[r2SCAN+rVV10] BeSiAs2 (P-4m2, No. 115): elastic shear modulus = 65 GPa, elastic modulus = 155 GPa
[the study of a defect (r2SCAN, along one configuration coordinate)] NbCu2LiS4 (P3_1, No. 144), point defect Zr_Nb: acceptor emission bandwidth at RT = 0.12 eV
[DFT-HSE06] Al2GeO5 (C2/c, No. 15): volume per atom = 9 Å3/atom
[DFT-r2SCAN] WZnN2 (P6_3/mmc, No. 194): elastic shear modulus = 126 GPa, elastic modulus = 330 GPa
[r2SCAN+rVV10] SiOS (C2, No. 5): elastic shear modulus = 18 GPa, elastic modulus = 41 GPa
[DFT-r2SCAN] Si2ON2 (Aea2, No. 41), point defect He_i: binding energy Eb of one inserted He atom = -0.83 eV, volume change on inserting one He atom = 3.0 Å³, M_tot(host cell + one He atom) − M_tot(host cell) = 0.00 μ_B
[r2SCAN+rVV10] ordered ZnIn0.75Ga0.25AsTe (Cm, No. 8): magnetic moment per atom = 0.0 μB per atom
[DFT-HSE06] Be2GeSiAs4 (I-4): magnetic moment per atom = 0.0 μB per atom
[PBE0] La2Mo3O12 (C2/c): electronic band gap at the PBE0 level = 5.87 eV [expt.: band gap 3.6 eV (crystalline La2Mo3O12 with isolated MoO4 tetrahedra, powder, diffuse reflectance)]
[DFT-HSE06] Sr4Ga2O6Te (I4/mmm): computed direct band gap = 1.18 eV, computed fundamental gap including spin–orbit effects = 0.86 eV
[r2SCAN+rVV10] Ni3Al2GeSe4 (P63/mmc): magnetic moment per atom = 0.0 μB per atom
[DFT-r2SCAN] body-centered cubic Na, nonmagnetic calculation: volume per atom = 38 Å3/atom [expt.: Na (Im-3m): volume 37.71 Å³/atom (5 K, diffraction)]